Computed values

formula  space group  system  functional  remark  result  measured
tetragonal ordered Cs$_{1.5}$Rb$_{0.5}$Se  P$\bar{4}$m2  -  PBEsol+D3(BJ)  -  volume 43.6 Å³/atom  -
orthorhombic AlY$_2$Si$_2$  Immm  -  HISS  -  volume 20.1 Å³/atom  volume = 20.17 Å³/atom (diffraction)
rhombohedral Sn$_3$S$_2$SeTe$_3$  R3  -  rev-vdW-DF2  doubtful: it relaxed to a cell whose proportions differ from the given one's by over 8%  elastic constant C33 29.98 GPa; elastic constant C44 5.87 GPa; Poisson's ratio (Hill average) 0.375  -
rhombohedral CdSrC$_2$N$_4$  R$\bar{3}$m  superlattice period 2 + 2  r2SCAN  -  computed band gap 2.80 eV  -
CsZnBiBr6  P312  -  LDA  doubtful  hole mass (harmonic mean over directions) 3.922 m_e  -
Ag3SiF7  Cm  +3% biaxial strain in the (100) plane  HSE06  -  computed band gap 2.94 eV  -
monoclinic Ta$_2$AlScO$_8$  P2/m  -  PET-OMAD-S (machine-learned potential)  -  shear modulus (Hill average) 101.0 GPa; Young's modulus (Hill average) 260.7 GPa; Poisson's ratio (Hill average) 0.290; longitudinal speed of sound in a polycrystal 6.966 km/s; transverse speed of sound in a polycrystal 3.787 km/s; elastic Debye temperature 565.0 K  -
monoclinic SOCl$_2$  P2$_1$/m  4 GPa  HSE06+D3(BJ)  without LO-TO splitting  top optical phonon 1275 cm-1  -